| Crystal | Space group | Case | Method | Remark | Result | experiment |
|---|---|---|---|---|---|---|
| Ba2Ni2SnSbGe4 | Amm2, no. 38 | on the lattice of Ba2Pt2SnSbGe4 | PET-OMat-S (machine-learned potential) | without LO-TO splitting | highest zone-center phonon 165 cm-1 | - |
| SrMgCu | P4/nmm, no. 129 | - | PBEsol | without LO-TO splitting | highest zone-center phonon 251 cm-1 | - |
| MgP4 | P21/c, no. 14 | - | r2SCAN | - | volume 19.6 Å³/atom | volume = 19.46 Å³/atom (diffraction) |
| Cd2HfO4 | C2/m, no. 12 | - | EV93 | - | electron effective mass 0.32 m_e | - |